crystal	symmetry	case	expt.	functional	remark	calculated band gap E_g [eV]
orthorhombic Cd2SeTe2Zn	Cmc21, #36	-	-	HSE06 hybrid DFT	-	1.7
cubic AlPtTa	F-43m, #216	-1.2% uniaxial strain along [110]	-	M06-2X	-	3.4
monoclinic O2Sc	C2/m, #12	-1.5% uniaxial strain along [100]	-	r²SCAN0	-	6.3
rhombohedral CaCrF6	R-3m, #166	on the lattice of SrCrF6	-	r2SCAN meta-GGA	doubtful: the run may have ended in a false, metastable or unconverged electronic or spin state	0.0
3R-MoSe2	-	-0.8% uniaxial strain along [0001]	MoSe2 (R3m): optical gap = 1.54 eV (nanostructure, 1 layer, photoluminescence)	HSE06+D3(BJ)	-	1.3
orthorhombic Li2PRbS2Se2	Fmm2, #42	-	-	HSE06 hybrid DFT	-	2.9
trigonal PtS3SeTi	P3m1, #156	-	-	rVV10	-	0.0
rhombohedral O4Sc2Zn	R3m, #160	-	-	AM05	-	2.8
tetragonal GeMgRb2Te4	I-42m, #121	+0.8% biaxial strain in the (100) plane	-	HSE06 hybrid DFT	-	1.6
monoclinic Sc2Se3	C2/c, #15	-	Sc2Se3 (Fddd): band gap = 2.13 eV	evGW0@r²SCAN	-	1.9
Rb2P2SO5	Imm2	on the lattice of Cs2P2SO5	-	DFT-LDA	-	3.7
orthorhombic CuLa2S5Sb	Ima2, #46	-	band gap = 2.06 eV	HISS	-	3.0
rhombohedral ordered GaP0.5Sb0.5	R3m, #160	-	-	HISS	-	0.6
ReB2-type B2Ru	-	-	B2Ru (Pmmn): band gap = 0 eV (a metal, no gap)	DFT (PBEsol)	-	0.0
Sr2In2O5	I-42m	-	-	r2SCAN meta-GGA	-	2.1
monoclinic AsRbS2	Cc, #9	-	-	DFT-LDA	-	1.8